First-principles data

* MnAsO4·H2O (space group C2/c): r2SCAN+U lattice vibrational free energy at 50 K 130 meV per atom, lattice vibrational free energy at 100 K 129 meV per atom, lattice vibrational free energy at 200 K 122 meV per atom, lattice vibrational free energy at 298 K 109 meV per atom, lattice vibrational free energy at 600 K 41 meV per atom, lattice vibrational free energy at 1000 K -96 meV per atom
* AgNbS3 (space group Cmcm), for T = 300 K: r2SCAN a-axis lattice thermal conductivity 6.3 W/mK, κph ∥ b 1.5 W/mK, κL along c 6.7 W/mK
* AgBaBiSe3 (space group P21/m), for T = 300 K: r2SCAN+rVV10 median phonon mean free path for heat conduction 28 nm, thermal-conductivity-weighted median phonon group velocity 1.5 km s⁻¹, median relaxation time τ of the heat carriers 15 ps
* AsTe (space group P-3m1): r2SCAN with spin–orbit coupling (remark: The undoped crystal's own electrons and holes change the coefficient by 10 μV/K or more up to 10¹⁹ per cm³ at 300 K, up to 10²⁰ at 600 K and up to 10²⁰ at 900 K, and the second set's often at heavier doping and lower temperature too. Those values, of which some even have their sign reversed, hang on the overlap, and on giving electrons and holes the same relaxation time. r2SCAN can close a real gap. HSE06 gives these bands no gap) σa/τ (undoped, 300 K) 6.6 ×10¹⁸ per Ω m s, σa/τ (undoped, 600 K) 15 ×10¹⁸ per Ω m s, σa/τ (undoped, 900 K) 23 ×10¹⁸ per Ω m s
* Cu3Se2Te2V (space group Cmm2): r2SCAN powder SHG coefficient 16.3 pm/V, maximum second-order NLO coefficient d for co-polarized fundamental and SH waves 26.2 pm/V, Miller's delta 0.032 pm/V
* BaLaNbNiO6 (space group P1): r2SCAN+U and HSE06 (remark: signs depend on the cell's orientation) piezoelectric matrix element e31 (stress-charge form) -0.03 C m⁻², piezoelectric matrix element e32 (stress-charge form) -0.13 C m⁻², piezoelectric matrix element e33 (stress-charge form) 0.17 C m⁻², piezoelectric matrix element e34 (stress-charge form) 0.15 C m⁻², piezoelectric matrix element e35 (stress-charge form) -0.21 C m⁻², piezoelectric matrix element e36 (stress-charge form) 0.09 C m⁻²
* Sr4PBr5 (space group C2/m): r2SCAN+rVV10 one-dimensional rms displacement of Sr atoms at 0 K 0.047 Å, one-dimensional rms displacement of P atoms at 0 K 0.053 Å, one-dimensional rms displacement of Br atoms at 0 K 0.055 Å
* Li2SeO4·H2O (space group P21): r2SCAN volume 11.2 Å^3/atom [lab value: volume = 11.30 Å³/atom (293 K, diffraction)]